[hybrid DFT (HSE06)] PdPtS2 [#47]: computed band gap = 0.99 eV
[hybrid DFT (HSE06)] NaBiSe2 [#43]: computed band gap = 1.35 eV
[DFT (r2SCAN)] Sc2MoN4 [#227]: computed band gap = 0.98 eV
[G0W0 with spin-orbit coupling] BaMgTe2 [R-3m]: computed band gap = 2.49 eV
[hybrid DFT (HSE06)] Cs2Ti2O5 [#12]: computed band gap = 5.17 eV
[G0W0 with spin-orbit coupling] Sr3In2As4 [C2/c]: computed band gap = 1.45 eV
[DFT (r2SCAN)] RbLiS [P4/nmm]: computed band gap = 3.42 eV
[hybrid DFT (HSE06)] K2B12H3I9 [R3]: computed band gap = 3.79 eV
[DFT (r2SCAN)] LaAc3Sb2 [#115]: computed band gap = 0.00 eV
[hybrid DFT (HSE06)] PdGeS3 [C2/m]: computed band gap = 2.22 eV
[hybrid DFT (HSE06)] KBaBi [#62]: computed band gap = 0.83 eV
[G0W0 with spin-orbit coupling] CaPbTi2O6 [#146]: computed band gap = 3.85 eV
[hybrid DFT (HSE06)] CsGeSiH [#156]: computed band gap = 1.92 eV
[hybrid DFT (HSE06)] ordered Sn1.5Si0.5SF3 [#157]: computed band gap = 1.95 eV
[hybrid DFT (HSE06)] YCl3 [#176]: computed band gap = 5.37 eV
[hybrid DFT (HSE06)] Na2HgI4 [#115]: computed band gap = 2.46 eV
[hybrid DFT (HSE06)] BaOI [#166]: computed band gap = 3.68 eV
[hybrid DFT (HSE06)] Cu2MgGeSe4 [#82]: computed band gap = 1.30 eV
[DD-r2SCANH with spin-orbit coupling] KPb2Br5 [#140]: computed band gap = 3.91 eV; vs experiment: KPb2Br5 (monoclinic, P21/c): optical gap 3.46 eV (optical absorption edge)
[optB88-vdW] LuScSe3 [R-3]: computed band gap = 1.46 eV
[hybrid DFT (HSE06)] Bi2Se3 [C2/m]: computed band gap = 0.84 eV; vs experiment: Bi2Se3 (tetradymite, R-3m): band gap 0.27 eV (298 K)
[r2SCAN+rVV10] Nb3Si2 [#127]: computed band gap = 0.00 eV
[DFT (r2SCAN)] BaSn2BrF5 [#99]: computed band gap = 2.47 eV
[hybrid DFT (HSE06)] AgScS2 [Fd-3m]: computed band gap = 2.36 eV
[hybrid DFT (HSE06)] K2PtSe2 [Immm]: computed band gap = 2.00 eV
[hybrid DFT (HSE06)] γ′-V2O5 [Pnma]: computed band gap = 3.01 eV; vs experiment: V2O5 (Pmmn): optical gap 2.31 eV (powder, diffuse reflectance)
[r2SCAN+rVV10] Sn3AsBr3 [#160]: computed band gap = 0.79 eV
[r2SCAN+rVV10] ordered PbZr0.5Ti0.5O3 [#146]: computed band gap = 2.87 eV
[HSE06+D3] HfS3 [#11]: computed band gap = 1.88 eV; vs experiment: optical gap 1.95 eV (ZrSe3 type, diffuse reflectance spectroscopy)
[r2SCAN+rVV10] CsCl-type CaTe: computed band gap = 0.18 eV; vs experiment: CaTe (Fm-3m): optical gap 4.1 eV
[r2SCAN+rVV10] HfAs2 [#62]: computed band gap = 0.00 eV
[hybrid DFT (HSE06)] RhSbAs [#14]: computed band gap = 0.60 eV; vs experiment: band gap 0.4 eV (ceramic, 300 to 500 K, thermal gap, approximate, resistivity vs temperature)